Relaxed structures from a DFT study of interstitial Pd in La2O3 (Ia-3)

They can include metastable forms and reference structures, such as a clean host or a free molecule. Learned potentials proposed many of the starting structures, and made any amorphous part.

A periodic cell (La64O96Pd, charge -3, atomic moments summing to 0.4 μB), relaxed in r2SCAN:
161
Lattice="-11.3787 -11.3787 0 -11.3787 0 -11.3787 0 -11.3787 -11.3787" pbc="T T T"
La -17.046 -17.097 -22.694
O -12.928 -12.815 -21.586
O -15.886 -15.494 -21.216
O -18.531 -18.284 -21.113
La -14.539 -17.086 -19.886
La -13.906 -11.368 -19.922
La -17.064 -14.224 -19.578
La -11.387 -8.505 -19.606
O -18.527 -15.905 -18.655
O -15.63 -12.524 -18.663
O -9.924 -10.118 -18.698
O -12.63 -12.98 -18.56
O -18.248 -21.187 -18.513
O -15.929 -18.661 -18.51
O -21.148 -18.504 -18.257
O -12.983 -9.905 -18.286
O -15.489 -15.619 -18.205
La -14.254 -19.614 -17.067
La -22.727 -17.07 -17.074
La -17.071 -17.071 -17.069
La -19.9 -14.551 -17.076
La -14.228 -13.898 -17.068
La -11.36 -11.407 -17.146
La -8.547 -8.853 -17.078
La -5.762 -11.452 -16.991
O -15.521 -21.247 -15.902
O -18.664 -18.513 -15.91
O -13 -15.63 -15.927
O -9.945 -12.812 -15.932
O -15.478 -9.96 -15.932
O -12.589 -18.704 -15.592
O -18.212 -15.475 -15.613
O -15.936 -12.962 -15.613
O -10.227 -9.781 -15.634
O -12.541 -7.259 -15.638
O -15.623 -18.215 -15.477
O -10.043 -16.073 -15.485
O -21.241 -15.908 -15.495
O -12.877 -12.569 -15.498
O -7.185 -10.172 -15.473
Pd -7.782 -14.332 -14.968
La -17.083 -19.911 -14.554
La -11.351 -14.251 -14.584
La -19.581 -17.065 -14.228
La -13.898 -17.067 -14.233
La -14.539 -11.386 -14.242
La -8.85 -11.416 -14.248
La -3.135 -11.296 -14.223
La -11.366 -19.887 -13.898
La -17.065 -14.216 -13.905
La -11.404 -8.526 -13.918
O -12.811 -21.518 -12.966
O -15.606 -15.911 -12.988
O -18.525 -12.523 -13
O -12.846 -10.229 -12.971
O -9.917 -6.849 -12.983
O -9.902 -18.215 -12.94
O -12.543 -15.481 -12.854
O -21.583 -12.933 -12.879
O -10.249 -12.966 -12.843
O -7.178 -12.327 -12.786
O -15.903 -9.798 -12.842
O -4.506 -9.735 -12.822
O -6.858 -7.268 -12.843
O -12.512 -4.076 -12.846
O -18.644 -15.598 -12.561
O -15.477 -12.844 -12.554
O -12.953 -18.501 -12.526
O -3.983 -12.789 -12.473
O -9.814 -9.908 -12.54
O -12.955 -7.176 -12.525
O -7.186 -15.666 -12.41
La -8.522 -19.596 -11.352
La -17.074 -17.055 -11.394
La -11.366 -17.033 -11.381
La -14.213 -14.543 -11.402
La -19.918 -13.884 -11.407
La -8.463 -13.877 -11.442
La -17.069 -11.377 -11.383
La -11.37 -11.389 -11.394
La -5.665 -11.356 -11.354
La -14.211 -8.868 -11.376
La -2.837 -8.823 -11.365
La -8.541 -8.223 -11.399
La -11.405 -5.704 -11.407
La -14.163 -3.202 -11.301
O -9.783 -15.589 -10.239
O -12.968 -12.852 -10.214
O -18.644 -9.921 -10.239
O -7.263 -9.88 -10.182
O -4.118 -7.129 -10.228
O -9.771 -4.223 -10.245
O -15.456 -7.205 -10.146
O -15.906 -15.468 -9.983
O -18.234 -12.969 -9.964
O -10.223 -18.629 -9.929
O -6.819 -12.955 -9.889
O -12.544 -9.822 -9.908
O -1.151 -9.778 -9.938
O -10.221 -7.301 -9.934
O -9.906 -1.114 -9.929
O -12.824 -15.895 -9.816
O -9.899 -12.519 -9.8
O -15.61 -10.269 -9.785
O -7.153 -6.835 -9.813
O -12.827 -4.552 -9.782
O -4.215 -10.138 -9.742
La -11.363 -14.205 -8.863
La -11.337 -2.784 -8.864
La -17.066 -8.588 -8.827
La -5.693 -8.485 -8.834
La -8.852 -17.052 -8.552
La -8.877 -5.718 -8.556
La -3.156 -5.67 -8.562
La -19.648 -11.394 -8.533
La -13.911 -11.435 -8.488
La -8.199 -11.372 -8.54
La -11.386 -8.575 -8.213
La -5.686 -2.832 -8.24
O -9.906 -10.232 -7.262
O -12.868 -6.931 -7.29
O -1.457 -6.828 -7.286
O -7.191 -4.464 -7.27
O -10.385 -4.281 -7.264
O -10.187 -15.47 -7.17
O -12.515 -12.974 -7.153
O -15.624 -12.556 -7.211
O -6.847 -9.764 -7.14
O -4.523 -7.2 -7.117
O -4.082 -4.204 -7.024
O -7.238 -1.438 -6.956
O -9.795 -7.2 -6.875
O -7.282 -12.831 -6.847
O -12.972 -9.948 -6.836
La -8.774 -2.984 -6.07
La -11.399 -11.414 -5.693
La -5.692 -11.372 -5.696
La -8.524 -8.826 -5.687
La -2.838 -8.221 -5.696
La -11.403 -5.746 -5.695
La -5.525 -5.555 -5.589
La -2.97 -2.63 -5.542
O -1.414 -4.202 -4.58
O -9.77 -12.833 -4.546
O -7.259 -7.05 -4.485
O -10.212 -9.767 -4.233
O -4.286 -4.193 -4.153
O -12.818 -12.53 -4.06
O -7.161 -10.197 -4.122
O -4.202 -7.027 -4.095
O -4.459 -1.373 -4.125
La -11.355 -14.227 -3.185
La -5.693 -8.539 -3.164
La -2.628 -5.58 -2.962
La -8.864 -11.362 -2.863
La -8.256 -5.705 -2.785
La -5.325 -2.897 -2.491
O -6.857 -7.302 -1.434
O -4.098 -4.651 -1.325
O -9.779 -9.896 -1.175
La -11.385 -11.366 -0.035

A periodic cell (La64O96Pd, charge -1, atomic moments summing to 0.4 μB), relaxed in r2SCAN:
161
Lattice="-11.3787 -11.3787 0 -11.3787 0 -11.3787 0 -11.3787 -11.3787" pbc="T T T"
O -13.012 -12.844 -21.608
O -15.922 -15.488 -21.298
O -18.531 -18.227 -21.167
La -14.554 -17.058 -19.911
La -13.899 -11.38 -19.91
Pd -10.442 -11.38 -19.912
La -17.074 -14.219 -19.587
La -11.41 -8.491 -19.623
O -15.651 -12.535 -18.651
O -18.533 -15.904 -18.65
O -18.173 -21.162 -18.519
O -15.899 -18.646 -18.53
O -12.684 -13.043 -18.502
O -10.011 -10.02 -18.458
O -21.16 -18.477 -18.215
O -15.503 -15.615 -18.23
O -13.012 -9.915 -18.214
La -14.221 -19.581 -17.064
La -17.076 -17.071 -17.075
La -19.912 -14.549 -17.07
La -14.26 -13.915 -17.053
La -11.408 -11.408 -17.042
La -8.551 -8.842 -17.038
O -15.456 -21.291 -15.881
O -18.65 -18.524 -15.896
O -12.967 -15.625 -15.9
O -9.799 -12.848 -15.862
O -15.498 -9.904 -15.909
O -12.548 -18.658 -15.605
O -18.22 -15.484 -15.611
O -15.94 -12.939 -15.597
O -12.537 -7.268 -15.601
O -15.608 -18.222 -15.487
O -21.29 -15.9 -15.478
O -9.918 -15.912 -15.493
O -12.859 -12.574 -15.451
O -7.137 -10.21 -15.472
O -10.197 -9.793 -15.549
La -17.062 -19.906 -14.541
La -11.378 -14.234 -14.549
La -19.585 -17.067 -14.226
La -13.899 -17.069 -14.22
La -14.542 -11.368 -14.247
La -8.865 -11.379 -14.217
La -3.161 -11.385 -14.199
La -13.893 -5.688 -14.222
La -11.38 -19.902 -13.9
La -17.061 -14.228 -13.905
La -5.701 -14.226 -13.899
La -11.378 -8.538 -13.896
O -12.859 -21.56 -12.991
O -9.916 -18.226 -12.957
O -15.608 -15.914 -12.958
O -18.513 -12.545 -12.977
O -7.156 -12.546 -12.963
O -12.84 -10.22 -12.962
O -9.911 -6.855 -12.97
O -21.573 -12.962 -12.897
O -15.883 -9.783 -12.854
O -12.544 -15.477 -12.84
O -10.225 -12.97 -12.829
O -4.561 -9.817 -12.849
O -6.845 -7.272 -12.839
O -12.535 -4.106 -12.844
O -18.651 -15.611 -12.555
O -15.453 -12.845 -12.565
O -12.966 -18.512 -12.542
O -7.281 -15.609 -12.541
O -4.116 -12.853 -12.537
O -9.799 -9.923 -12.52
O -12.966 -7.154 -12.541
La -11.407 -22.728 -11.402
La -11.375 -17.062 -11.385
La -14.22 -14.558 -11.38
La -19.928 -13.915 -11.41
La -8.537 -13.895 -11.379
La -17.019 -11.376 -11.432
La -11.383 -11.388 -11.382
La -5.693 -11.388 -11.371
La -14.204 -8.861 -11.382
La -2.882 -8.844 -11.389
La -8.538 -8.211 -11.38
La -11.378 -5.693 -11.382
La -5.702 -5.687 -11.371
La -14.224 -3.174 -11.376
La -8.567 -19.627 -11.34
O -18.517 -9.887 -10.284
O -9.797 -15.587 -10.221
O -12.97 -12.848 -10.217
O -7.291 -9.921 -10.223
O -15.476 -7.148 -10.226
O -4.129 -7.145 -10.215
O -9.781 -4.281 -10.232
O -10.011 -1.36 -9.989
O -10.232 -18.595 -9.914
O -15.899 -15.493 -9.915
O -18.173 -12.975 -9.927
O -6.865 -12.97 -9.914
O -12.531 -9.798 -9.918
O -1.305 -9.716 -9.94
O -10.226 -7.294 -9.92
O -12.846 -15.913 -9.795
O -9.925 -12.538 -9.792
O -15.578 -10.223 -9.801
O -4.272 -10.226 -9.792
O -7.158 -6.858 -9.799
O -12.862 -4.567 -9.811
La -11.382 -14.228 -8.864
La -17.026 -8.502 -8.887
La -5.699 -8.544 -8.86
La -11.409 -2.889 -8.823
La -8.865 -17.057 -8.536
La -19.24 -11.38 -8.533
La -13.889 -11.381 -8.534
La -8.215 -11.381 -8.537
La -8.865 -5.704 -8.535
La -3.177 -5.702 -8.534
La -11.383 -8.536 -8.206
La -5.645 -2.879 -8.181
O -15.577 -12.537 -7.264
O -9.925 -10.225 -7.28
O -12.847 -6.849 -7.274
O -1.483 -6.813 -7.256
O -7.151 -4.532 -7.283
O -10.222 -15.466 -7.152
O -12.528 -12.964 -7.151
O -6.867 -9.792 -7.157
O -10.232 -4.168 -7.156
O -4.543 -7.274 -7.149
O -7.291 -12.84 -6.851
O -12.97 -9.913 -6.85
O -9.801 -7.173 -6.849
O -4.094 -4.233 -6.841
O -7.138 -1.494 -6.785
La -11.377 -17.062 -5.687
La -14.201 -13.896 -5.684
La -11.381 -11.375 -5.688
La -5.697 -11.371 -5.697
La -8.54 -8.863 -5.694
La -2.846 -8.206 -5.689
La -11.378 -5.699 -5.683
La -5.703 -5.687 -5.681
La -8.568 -3.132 -5.732
La -5.643 -0.005 -5.636
O -9.795 -12.836 -4.551
O -7.283 -7.147 -4.53
O -1.585 -4.222 -4.524
O -10.226 -9.788 -4.242
O -6.864 -4.093 -4.238
O -4.502 -1.595 -4.213
O -12.837 -12.536 -4.104
O -7.158 -10.207 -4.108
O -4.238 -6.841 -4.095
La -11.374 -14.216 -3.17
La -5.701 -8.527 -3.17
La -8.863 -11.378 -2.853
La -8.217 -5.687 -2.847
O -4.238 -4.536 -1.595
O -6.867 -7.284 -1.455
O -9.8 -9.911 -1.209
La -5.705 -5.693 -0.012

A periodic cell (La64O96Pd, charge +1, atomic moments summing to 1 μB), relaxed in r2SCAN:
161
Lattice="-11.3787 -11.3787 0 -11.3787 0 -11.3787 0 -11.3787 -11.3787" pbc="T T T"
La -17.044 -17.039 -22.749
O -12.866 -12.743 -21.723
O -18.507 -18.186 -21.172
O -15.78 -15.38 -21.203
La -13.87 -11.289 -19.996
Pd -14.223 -14.224 -19.911
La -14.575 -17.159 -19.83
La -17.208 -14.27 -19.556
La -11.367 -8.529 -19.58
O -15.562 -12.699 -18.761
O -9.939 -10.26 -18.652
O -18.594 -15.95 -18.616
O -12.664 -13.067 -18.622
O -18.242 -21.16 -18.525
O -15.906 -18.706 -18.51
O -21.183 -18.548 -18.222
O -12.967 -9.934 -18.244
O -15.578 -15.702 -18.104
La -11.401 -11.406 -17.074
La -5.693 -11.38 -17.065
La -8.563 -8.889 -17.057
La -14.222 -19.606 -17.027
La -17.12 -17.127 -17.034
La -19.94 -14.569 -17.04
La -14.27 -13.966 -16.965
O -15.499 -21.299 -15.896
O -18.713 -18.569 -15.861
O -12.955 -15.621 -15.886
O -9.816 -12.851 -15.926
O -15.481 -9.925 -15.928
O -12.527 -18.643 -15.61
O -18.25 -15.507 -15.587
O -15.938 -12.95 -15.613
O -10.281 -9.838 -15.62
O -12.546 -7.275 -15.594
O -21.308 -15.909 -15.474
O -9.904 -15.913 -15.489
O -12.857 -12.566 -15.496
O -7.179 -10.239 -15.486
O -15.625 -18.264 -15.447
La -17.102 -19.933 -14.53
La -11.37 -14.24 -14.546
La -19.609 -17.073 -14.2
La -13.899 -17.082 -14.214
La -14.557 -11.374 -14.219
La -8.883 -11.389 -14.226
La -3.167 -11.36 -14.231
La -13.893 -5.693 -14.224
La -11.345 -19.889 -13.917
La -17.074 -14.234 -13.897
La -5.693 -14.203 -13.901
La -11.39 -8.534 -13.886
O -12.82 -21.559 -12.999
O -9.889 -18.205 -12.96
O -15.605 -15.91 -12.969
O -18.519 -12.537 -12.973
O -7.16 -12.531 -12.96
O -12.851 -10.211 -12.964
O -21.576 -12.938 -12.859
O -15.905 -9.792 -12.851
O -9.953 -6.827 -12.917
O -12.536 -15.49 -12.838
O -10.229 -12.964 -12.846
O -4.539 -9.799 -12.836
O -6.877 -7.282 -12.824
O -12.509 -4.117 -12.834
O -4.109 -12.822 -12.56
O -12.947 -18.525 -12.55
O -18.646 -15.603 -12.539
O -7.247 -15.594 -12.522
O -15.479 -12.842 -12.548
O -9.805 -9.911 -12.549
O -12.969 -7.144 -12.517
La -14.175 -3.099 -11.479
La -8.504 -19.554 -11.388
La -11.375 -17.068 -11.378
La -14.223 -14.556 -11.38
La -19.886 -13.879 -11.407
La -8.548 -13.896 -11.384
La -17.06 -11.377 -11.383
La -11.393 -11.382 -11.376
La -5.693 -11.387 -11.373
La -14.228 -8.865 -11.372
La -2.843 -8.839 -11.417
La -8.551 -8.21 -11.367
La -11.391 -5.696 -11.354
La -5.691 -5.691 -11.384
O -9.797 -15.603 -10.216
O -12.973 -12.84 -10.214
O -18.645 -9.899 -10.222
O -7.277 -9.923 -10.227
O -4.107 -7.152 -10.236
O -15.48 -7.136 -10.201
O -9.786 -4.227 -10.233
O -10.205 -18.667 -9.92
O -15.908 -15.491 -9.92
O -18.207 -12.959 -9.924
O -6.877 -12.985 -9.91
O -12.542 -9.79 -9.912
O -1.161 -9.742 -9.935
O -10.239 -7.262 -9.901
O -12.841 -15.914 -9.796
O -9.927 -12.535 -9.8
O -15.607 -10.214 -9.794
O -4.224 -10.207 -9.802
O -7.159 -6.854 -9.793
O -9.852 -1.118 -9.831
O -12.884 -4.37 -9.687
La -11.387 -14.225 -8.86
La -17.08 -8.542 -8.864
La -5.69 -8.526 -8.877
La -11.238 -2.799 -8.894
La -8.889 -17.079 -8.533
La -19.558 -11.369 -8.533
La -13.897 -11.379 -8.523
La -8.218 -11.375 -8.546
La -8.85 -5.696 -8.529
La -3.172 -5.694 -8.541
La -11.381 -8.545 -8.194
La -5.678 -2.848 -8.208
O -15.605 -12.537 -7.268
O -9.911 -10.218 -7.28
O -12.842 -6.862 -7.267
O -1.463 -6.858 -7.271
O -7.141 -4.537 -7.272
O -6.832 -9.809 -7.172
O -4.529 -7.282 -7.156
O -10.188 -4.085 -7.162
O -10.239 -15.491 -7.143
O -12.538 -12.961 -7.147
O -4.095 -4.232 -6.85
O -7.268 -1.466 -6.852
O -7.282 -12.843 -6.839
O -12.963 -9.919 -6.831
O -9.791 -7.147 -6.847
La -14.223 -13.893 -5.684
La -11.378 -11.379 -5.688
La -5.677 -11.371 -5.718
La -8.521 -8.86 -5.706
La -2.844 -8.204 -5.693
La -11.371 -5.679 -5.697
La -5.68 -5.689 -5.693
La -0.012 -5.691 -5.683
La -8.516 -3.172 -5.687
O -9.801 -12.844 -4.531
O -7.268 -7.158 -4.519
O -1.589 -4.226 -4.515
O -7.118 -10.242 -4.155
O -10.195 -9.787 -4.247
O -6.835 -4.102 -4.223
O -4.529 -1.576 -4.227
O -12.841 -12.535 -4.098
O -4.22 -6.856 -4.103
La -11.373 -14.211 -3.17
La -5.681 -8.533 -3.183
La -8.841 -11.373 -2.871
La -8.184 -5.677 -2.841
O -4.209 -4.499 -1.569
O -6.786 -7.227 -1.447
O -9.732 -9.874 -1.209
La -11.324 -11.317 -0.037

A periodic cell (La64O96Pd, charge +3, atomic moments summing to 0.9 μB), relaxed in r2SCAN:
161
Lattice="-11.3787 -11.3787 0 -11.3787 0 -11.3787 0 -11.3787 -11.3787" pbc="T T T"
O -13.012 -12.806 -21.52
O -18.511 -18.179 -21.187
O -15.614 -15.199 -21.144
La -13.911 -11.2 -19.951
La -14.536 -17.245 -19.872
Pd -14.222 -14.223 -19.913
La -17.288 -14.277 -19.614
La -11.359 -8.523 -19.57
O -15.484 -12.854 -18.946
O -12.83 -13.247 -18.681
O -18.566 -15.97 -18.613
O -9.934 -10.266 -18.638
O -18.241 -21.154 -18.537
O -15.89 -18.681 -18.521
O -15.434 -15.639 -18.303
O -21.188 -18.554 -18.218
O -12.954 -9.943 -18.203
La -8.537 -8.875 -17.07
La -14.207 -19.616 -17.029
La -17.09 -17.115 -17.04
La -19.935 -14.574 -17.036
La -11.359 -11.36 -17.025
La -14.276 -13.983 -16.884
O -15.497 -21.289 -15.906
O -18.65 -18.53 -15.922
O -12.97 -15.627 -15.875
O -9.814 -12.84 -15.922
O -15.503 -9.927 -15.942
O -12.524 -18.649 -15.607
O -18.208 -15.505 -15.605
O -15.959 -12.94 -15.625
O -10.281 -9.835 -15.629
O -12.544 -7.272 -15.583
O -15.611 -18.237 -15.476
O -21.287 -15.912 -15.481
O -9.912 -15.912 -15.481
O -12.859 -12.572 -15.521
O -7.176 -10.211 -15.491
La -17.085 -19.922 -14.541
La -11.361 -14.24 -14.535
La -19.579 -17.065 -14.216
La -13.898 -17.088 -14.194
La -14.563 -11.361 -14.219
La -8.864 -11.379 -14.218
La -3.169 -11.352 -14.249
La -13.885 -5.708 -14.224
La -11.363 -19.899 -13.901
La -17.077 -14.224 -13.881
La -5.704 -14.203 -13.915
La -11.389 -8.536 -13.884
O -12.835 -21.584 -12.966
O -9.89 -18.233 -12.954
O -15.607 -15.901 -12.969
O -18.538 -12.535 -12.962
O -7.154 -12.533 -12.968
O -12.853 -10.208 -12.979
O -10.231 -12.953 -12.855
O -15.905 -9.797 -12.86
O -9.946 -6.803 -12.918
O -12.527 -15.491 -12.834
O -21.616 -12.94 -12.838
O -4.544 -9.795 -12.836
O -6.874 -7.27 -12.845
O -12.488 -4.128 -12.82
O -15.478 -12.833 -12.559
O -4.096 -12.816 -12.571
O -9.801 -9.9 -12.559
O -12.95 -18.532 -12.537
O -18.659 -15.594 -12.548
O -7.251 -15.606 -12.528
O -12.947 -7.143 -12.502
La -14.17 -3.083 -11.562
La -8.53 -19.572 -11.374
La -17.067 -17.057 -11.378
La -11.376 -17.065 -11.371
La -14.217 -14.55 -11.376
La -19.889 -13.874 -11.408
La -8.571 -13.899 -11.401
La -17.058 -11.38 -11.379
La -11.394 -11.38 -11.376
La -5.7 -11.378 -11.38
La -14.227 -8.876 -11.382
La -2.861 -8.828 -11.414
La -8.53 -8.213 -11.377
La -11.337 -5.725 -11.393
O -9.79 -15.608 -10.209
O -12.969 -12.837 -10.215
O -18.639 -9.894 -10.224
O -7.281 -9.922 -10.224
O -15.492 -7.126 -10.241
O -4.118 -7.146 -10.228
O -9.813 -4.223 -10.206
O -10.205 -18.673 -9.907
O -15.904 -15.486 -9.919
O -18.222 -12.96 -9.926
O -6.898 -12.989 -9.934
O -12.546 -9.787 -9.918
O -1.178 -9.764 -9.922
O -10.229 -7.262 -9.913
O -12.837 -15.912 -9.793
O -9.93 -12.531 -9.807
O -15.61 -10.204 -9.797
O -4.244 -10.19 -9.782
O -7.163 -6.847 -9.8
O -9.879 -1.099 -9.832
O -12.961 -4.216 -9.501
La -11.385 -14.222 -8.856
La -17.087 -8.546 -8.873
La -5.707 -8.506 -8.863
La -11.158 -2.794 -8.834
La -8.234 -11.363 -8.552
La -8.893 -17.084 -8.526
La -19.553 -11.364 -8.538
La -13.899 -11.381 -8.524
La -8.836 -5.71 -8.518
La -3.168 -5.691 -8.537
La -11.367 -8.564 -8.205
La -5.679 -2.851 -8.209
O -15.606 -12.539 -7.271
O -9.908 -10.224 -7.269
O -12.826 -6.878 -7.283
O -1.458 -6.867 -7.265
O -7.138 -4.541 -7.264
O -6.843 -9.81 -7.155
O -10.222 -15.49 -7.138
O -12.538 -12.963 -7.144
O -4.525 -7.285 -7.146
O -10.17 -4.082 -7.136
O -7.256 -12.848 -6.863
O -7.273 -1.462 -6.858
O -12.952 -9.923 -6.834
O -9.79 -7.149 -6.845
O -4.095 -4.234 -6.848
La -14.224 -13.898 -5.686
La -17.067 -11.38 -5.697
La -11.38 -11.388 -5.686
La -5.736 -11.345 -5.673
La -8.542 -8.857 -5.691
La -2.843 -8.194 -5.682
La -11.365 -5.69 -5.687
La -5.675 -5.688 -5.693
La -0.012 -5.689 -5.683
La -8.496 -3.169 -5.673
O -9.786 -12.852 -4.518
O -7.269 -7.168 -4.51
O -1.588 -4.235 -4.503
O -10.196 -9.796 -4.219
O -6.836 -4.113 -4.216
O -4.536 -1.573 -4.232
O -12.837 -12.544 -4.092
O -7.124 -10.264 -4.149
O -4.217 -6.861 -4.086
La -11.367 -14.222 -3.183
La -5.681 -8.532 -3.182
La -8.203 -5.687 -2.853
La -8.866 -11.382 -2.849
O -4.208 -4.492 -1.546
O -6.788 -7.233 -1.439
O -9.796 -9.916 -1.144
La -11.357 -11.33 -0.026
La -5.708 -5.708 -0.046

A periodic cell (La32O48Pd, charge +2), relaxed in r2SCAN with forces of up to 0.19 eV/Å left:
81
Lattice="0 0 -11.3787 0 11.3787 0 11.3787 0 0" pbc="T T T"
La 5.699 -0.001 -11.371
La 8.551 2.497 -11.361
La 11.349 5.672 -11.359
La 8.552 8.21 -11.372
La 2.846 8.893 -11.37
O 4.101 1.45 -10.229
O 7.285 4.207 -10.229
O 1.558 7.183 -10.222
O 9.863 9.865 -10.169
O 10.251 1.579 -9.895
O 1.18 4.091 -9.939
O 4.266 4.498 -9.868
O 6.865 7.262 -9.925
O 4.534 9.806 -9.918
O 7.173 1.14 -9.782
O 9.919 6.858 -9.751
O 1.451 10.2 -9.78
La 5.683 2.817 -8.875
La 11.368 8.534 -8.871
La 2.638 5.714 -8.716
La 8.164 5.671 -8.572
La 3.178 11.374 -8.562
La 8.878 11.362 -8.53
La 0.022 2.807 -8.242
La 5.729 8.562 -8.246
O 1.436 1.118 -7.277
O 9.87 4.455 -7.335
O 4.284 6.921 -7.322
O 7.181 10.225 -7.255
O 4.556 1.54 -7.165
O 1.949 4.117 -7.068
O 6.795 4.109 -7.149
O 10.252 9.705 -7.117
O 9.773 1.435 -6.855
O 1.278 6.887 -6.916
O 4.142 9.951 -6.872
O 7.307 7.129 -6.825
La 5.718 0.004 -5.69
La 2.841 2.341 -5.701
La 8.439 3.104 -5.711
Pd 2.248 5.522 -5.657
La 5.699 5.742 -5.715
La 10.883 5.75 -5.726
La 2.948 8.345 -5.663
La 8.486 8.894 -5.659
La 11.344 11.361 -5.674
O 3.654 4.393 -4.664
O 7.273 1.452 -4.494
O 1.58 9.913 -4.519
O 9.674 7.167 -4.436
O 10.108 4.107 -4.256
O 1.118 1.544 -4.221
O 1.568 6.831 -4.152
O 4.562 7.341 -4.226
O 6.849 9.821 -4.204
O 4.235 1.168 -4.088
O 7.033 4.503 -4.096
O 9.932 10.181 -4.06
La 0.003 8.527 -3.157
La 5.695 2.79 -3.114
La 8.771 5.658 -2.767
La 2.501 11.373 -2.822
La 8.234 11.37 -2.819
La 3.164 5.74 -2.697
La 11.372 2.855 -2.535
La 5.701 8.562 -2.492
O 9.93 1.17 -1.574
O 1.442 4.548 -1.565
O 7.151 6.87 -1.56
O 4.226 10.235 -1.575
O 6.849 1.61 -1.473
O 4.513 4.107 -1.506
O 10.213 7.251 -1.459
O 1.144 9.782 -1.474
O 1.562 1.46 -1.171
O 9.775 4.216 -1.154
O 4.129 7.181 -1.085
O 7.304 9.932 -1.136
La 2.84 3.136 -0.025
La 5.722 5.676 -0.011
La 0.006 11.374 -0.005

A periodic cell (La32O48Pd, charge +1, atomic moments summing to 1 μB), relaxed in r2SCAN with forces of up to 0.21 eV/Å left:
81
Lattice="0 0 -11.3787 0 11.3787 0 11.3787 0 0" pbc="T T T"
La 5.691 0.001 -11.354
La 11.377 0.022 -11.362
La 8.558 2.541 -11.36
La 2.824 3.21 -11.362
La -0.001 5.72 -11.371
La 5.672 5.756 -11.362
La 8.538 8.229 -11.375
La 2.833 8.899 -11.36
O 4.103 1.493 -10.214
O 7.271 4.27 -10.237
O 1.582 7.182 -10.203
O 9.787 9.939 -10.207
O 10.223 1.604 -9.898
O 1.16 4.143 -9.902
O 6.861 7.321 -9.908
O 4.519 9.824 -9.898
O 7.159 1.183 -9.796
O 4.216 4.576 -9.796
O 9.915 6.872 -9.788
O 1.464 10.258 -9.756
La 5.691 2.883 -8.974
La 11.371 8.557 -8.856
La 3.158 0.029 -8.539
La 8.854 0.022 -8.52
La 2.516 5.724 -8.517
La 8.226 5.734 -8.542
La 0.009 2.875 -8.213
La 5.691 8.582 -8.211
O 1.473 1.194 -7.254
O 9.927 4.549 -7.267
O 4.231 6.904 -7.259
O 6.909 4.151 -7.219
O 7.14 10.249 -7.248
O 4.535 1.67 -7.121
O 1.153 7.311 -7.142
O 10.216 9.813 -7.145
O 7.285 7.196 -6.852
O 9.824 1.471 -6.845
O 1.566 4.264 -6.832
O 4.082 9.964 -6.849
Pd 5.699 2.986 -5.939
La 8.661 3.172 -5.668
La 11.373 5.741 -5.684
La 2.811 8.253 -5.685
La 8.549 8.891 -5.68
La 0 11.374 -5.679
La 2.723 2.561 -5.627
La 5.684 5.884 -5.65
La 5.688 11.313 -5.623
O 7.269 1.457 -4.488
O 4.087 4.247 -4.488
O 9.771 7.167 -4.509
O 1.58 9.938 -4.502
O 1.109 1.596 -4.196
O 10.236 4.138 -4.203
O 7.095 4.46 -4.198
O 4.507 7.343 -4.215
O 6.853 9.789 -4.204
O 4.216 1.205 -4.061
O 1.453 6.881 -4.097
O 9.92 10.231 -4.09
La 11.369 8.547 -3.147
La 5.673 2.853 -3.021
La 2.505 0.023 -2.813
La 8.222 0.009 -2.819
La 3.157 5.728 -2.827
La 8.842 5.706 -2.84
La 11.372 2.87 -2.476
La 5.68 8.564 -2.481
O 9.915 1.182 -1.561
O 1.462 4.561 -1.57
O 7.136 6.858 -1.597
O 4.224 10.252 -1.566
O 10.189 7.266 -1.47
O 6.866 1.591 -1.415
O 4.514 4.156 -1.419
O 1.148 9.81 -1.44
O 9.783 4.259 -1.16
O 4.083 7.193 -1.152
O 1.581 1.49 -1.138
O 7.271 9.931 -1.145

A periodic cell (La32O48Pd, charge +4), relaxed in HSE06:
81
Lattice="0 0 -11.3787 0 11.3787 0 11.3787 0 0" pbc="T T T"
La 2.854 3.17 -11.373
La 5.691 11.376 -11.375
O 7.235 4.258 -10.285
O 4.112 1.476 -10.222
O 1.556 7.147 -10.183
O 10.184 1.556 -9.919
O 1.174 4.091 -9.911
O 4.457 9.777 -9.948
O 9.436 9.776 -9.888
O 7.12 1.231 -9.778
O 4.224 4.563 -9.831
O 7.179 7.63 -9.776
O 1.43 10.285 -9.832
O 9.777 7.178 -9.435
La 5.64 2.869 -8.877
La 0.227 8.558 -8.791
La 3.168 0.038 -8.553
La 8.275 5.462 -8.557
La 8.793 0.226 -8.508
La 2.521 5.649 -8.513
Pd 8.534 8.533 -8.533
La 5.462 8.508 -8.275
La 0.049 2.817 -8.19
O 7.29 9.888 -7.631
O 9.948 4.455 -7.289
O 9.888 9.435 -7.29
O 1.465 1.123 -7.236
O 4.514 1.596 -7.156
O 4.258 6.78 -7.235
O 7.631 7.29 -7.178
O 6.883 4.131 -7.148
O 1.232 7.288 -7.12
O 4.132 9.919 -6.883
O 9.832 1.43 -6.782
O 1.576 4.212 -6.845
La 2.834 2.517 -5.694
La 8.554 3.167 -5.65
La 11.374 5.691 -5.692
La 0.048 0.043 -5.608
La 5.608 0.048 -5.645
La 5.645 5.606 -5.64
La 2.87 8.19 -5.641
La 8.509 8.791 -5.461
O 7.236 1.464 -4.564
O 4.139 4.229 -4.55
O 9.778 7.119 -4.456
O 1.597 9.911 -4.514
O 6.782 9.832 -4.258
O 1.138 1.548 -4.229
O 10.222 4.111 -4.212
O 4.564 7.236 -4.224
O 4.229 1.138 -4.14
O 7.156 4.514 -4.091
O 1.477 6.844 -4.113
O 9.92 10.183 -4.132
La 5.694 2.833 -3.171
La 0.038 8.512 -3.167
La 8.191 0.046 -2.871
La 3.171 5.694 -2.853
La 8.877 5.64 -2.818
La 2.518 11.372 -2.834
La 11.373 2.854 -2.518
La 5.65 8.553 -2.522
O 9.911 1.173 -1.596
O 7.148 6.883 -1.556
O 4.212 10.221 -1.575
O 6.845 1.575 -1.477
O 4.55 4.139 -1.459
O 1.459 4.549 -1.55
O 1.124 9.83 -1.464
O 10.285 7.234 -1.43
O 4.092 7.156 -1.173
O 7.288 9.947 -1.232
O 1.548 1.459 -1.138
O 9.831 4.223 -1.123
La 8.558 8.275 -0.226
La 5.64 5.643 -0.08
La 0.044 0.08 -0.048
La 8.513 2.52 -0.038
La 0.082 5.639 -0.045
La 2.817 8.875 -0.047
